First-principles data

r²SCAN+rVV10 gives Cl substituting for Te (site 1 of 3) in NbW3S5Te3 in P3m1 (1 in 12) (remark: doubtful: the cells may differ in a second way, such as a distortion that only some of them made, so their differences needn't come from the stated change) an energy of substitution of -0.66 eV.
rev-vdW-DF2 gives the (001) surface plane of barium strontium germanide BaSrGe₃ in Cmcm, No. 63 (6.3 Å thin film) a calculated E_gap of 0.00 eV.
GAM gives neutral interstitial B in intermetallic NbRh₂Cu in P4/mmm, No. 123 (vs. pure elements, 32 atoms/cell) (remark: doubtful: it includes the strain energy of another functional's geometry) a defect formation enthalpy ΔHf of 1.48 eV.
DFT (r2SCAN) gives the intermetallic YRh₂Zn₂ (100) surface in P4/mbm, No. 127 (10.8 Å thin film) a mean nearest-neighbour (NN) spacing of 2.587 angstrom, a film thickness measured between the outermost atomic centers of 9.267 angstrom and a smallest interatomic separation of 2.495 angstrom.
PET-MAD-S 1.6 (machine-learned potential) predicts that Hf on the Sc site in C15 Ir₂Sc in Fd3̄m, No. 227 (1 out of 8) has an energy of substitution of 0.27 eV.
vdW-DF2 gives the (101) surface of Nb5WMn4 in P4/mmm (12.0 Å film) a DOS near EF (about ±0.2 eV) of 0.743 states/eV per atom, a spin polarization ratio near the Fermi energy of -5.83 % and a largest local magnetic moment (spin contribution) of 3.594 Bohr magnetons.
DFT (LDA) predicts that Pd on the Cu site in CuC₂N₃ in Cmcm, No. 63 (1 out of 6) (remark: doubtful) has a total spin magnetic moment of the cell of 0.113 Bohr magnetons and a largest local magnetic moment (spin contribution) of 0.066 Bohr magnetons.
DFT (r2SCAN) predicts that La3Ni4Ga2 in C2/m has a DOS near EF (about ±0.4 eV) of 0.731 states/eV per atom.
DD-PBE0 gives a neutral vacant U site in beta-CdUO₄ (simulation box of 24 atoms) (remark: doubtful: the moment doesn't fit the electron count, so bands are partly filled on this k-mesh) a calculated largest energy gap near the Fermi level of 0.765 eV, a calculated HOMO-LUMO gap of 0.000 eV, a total spin magnetic moment of the cell of 2.75 Bohr magnetons and a largest local magnetic moment (spin contribution) of 0.736 Bohr magnetons.
PET-MAD-S 1.6 (machine-learned potential) gives La on the Sr site in strontium platinum silicide SrPt₂Si in P3₂12, No. 153 (1 out of 9) an energy of substitution of -0.72 eV.
DFT (PBEsol) gives neutral interstitial Li in Si₅C₃ in P3m1, No. 156 (32-atom simulation cell, Si-rich chemical potentials) a defect formation enthalpy ΔHf of 0.12 eV.
DFT (r2SCAN) gives the calcium lead tin sulfide CaPbSn₂S₄ in Imma, No. 74 (remark: doubtful: the gap is so narrow that the bands may be inverted) a me* of 0.13 m_e.
TM gives a neutral Li-on-Mo antisite defect in layered MoLiO₂ in R3̄m, No. 166 (simulation box of 28 atoms) a DOS near EF (about ±0.4 eV) of 0.210 states/eV per atom.
LAK predicts that a neutral vacant Ca site in calcium palladium sulfide CaPd₃S₄ in Pm3̄n, No. 223 (simulation box of 32 atoms) (remark: doubtful: the moment doesn't fit the electron count, so bands are partly filled on this k-mesh) has a calculated HOMO-LUMO gap of 0.000 eV.
DFT (r2SCAN) gives a (101̄1)-cut slab of chromium palladium carbide Cr₂Pd₂C (about 7 Å thick, orientation given in the ordered crystal's axes, with titanium in place of the outermost chromium) a DOS near EF (about ±0.2 eV) of 0.775 states/eV per atom.
DFT (PBEsol) predicts that Bi on the Cu site in calcium copper oxide Ca₂CuO₃ in Immm, No. 71 (doped with 11.1% bismuth) has a DOS near EF (about ±0.4 eV) of 0.153 states/eV per atom.
DFT (r2SCAN) predicts that the lead mercury selenide PbHg₃Se₄ in Pmn2₁, No. 31 has a formation energy of -0.27 eV per atom.
DFT (LDA) predicts that tetragonal InTe in I4/mcm, No. 140 has a mean atomic volume of 29.3 Å^3/atom. Measurements on InTe (Fm-3m) find a volume of 29.22 Å³/atom (diffraction).
hybrid DFT (HSE06) gives InGaS2 in P21/m a calculated minimum vertical band gap of 2.007 eV.
PBEsol+DMFT predicts that the (101̄0) surface plane of iron boride FeB₂ in P6₃/mmc, No. 194 (4.8 Å thin film) has a maximum dynamically screened moment of a d shell in the paramagnetic state of 0.676 Bohr magnetons, a highest instantaneous on-site magnetic moment of the d electrons of 1.797 Bohr magnetons and a quasi-particle mass in units of the bare band mass of 1.871.
r²SCAN+rVV10 gives a neutral O vacancy (3-fold site) in NiBi2PtO6 in R3 (30-atom cell, from the pure elements) (remark: doubtful: it includes the strain energy of another functional's geometry) a defect formation enthalpy ΔHf of 2.84 eV.
hybrid DFT (HSE06) gives intermetallic La₅Ni₅Cu₂ in C2/m, No. 12 a DOS near EF (about ±0.4 eV) of 0.535 states/eV per atom.
DFT (r2SCAN) gives Y₆CSe₃S₂ in C2/m, No. 12 a DOS near EF (about ±0.4 eV) of 0.341 states/eV per atom.
r²SCAN+SOC gives Sn substituting for In (3-fold site) in IrIn3 in Cmcm (1 in 18) a DOS near EF (about ±0.4 eV) of 0.365 states/eV per atom.
hybrid DFT (HSE06) predicts that the titanium lead oxide Ti₈PbO₉ in R3m, No. 160 (middle dopant–dopant configuration) (remark: doubtful: it includes the strain energy of another functional's geometry) has a pairwise interaction energy ΔE_int (positive = repulsive) of -0.924 eV.
DFT (r2SCAN) gives a neutral Ga-on-Zn antisite in Mg3ZnGa4 in P-1 (32-atom cell) an average outward displacement of the defect's nearest neighbors of 0.074 angstrom and a maximum host-atom displacement of 0.363 angstrom.
hybrid DFT (HSE06) predicts that the (010) surface of CaMg5Cu2 in Immm (4.1 Å film) (remark: doubtful: it includes the strain energy of another functional's geometry) has a surface energy of 0.78 J/m^2.
revTPSS gives a sheet of Ga8Te3Se5 (remark: doubtful) a conduction band minimum below the vacuum level of 4.00 eV.
DFT (r2SCAN) gives a neutral La-on-Rh antisite defect in intermetallic La₄Rh₃ in I4̄3d, No. 220 (28-atom simulation cell, La-rich chemical potentials) a defect formation enthalpy ΔHf of 1.29 eV.
DFT (PBEsol) gives a neutral vacant Y site (site 3 of 3) in Y₅CS₅ in P1̄, No. 2 (simulation box of 33 atoms) a DOS near EF (about ±0.4 eV) of 0.064 states/eV per atom.
hybrid DFT (HSE06) gives a neutral Sb-on-Ag antisite defect in ordered Rb₀.₅K₁.₅AgSb in Pm, No. 6 (simulation box of 32 atoms) a calculated HOMO-LUMO gap of 0.000 eV.
DFT (PBEsol) gives AlCdZnAgS₄ in I4̄, No. 82 a B0 of 72 GPa.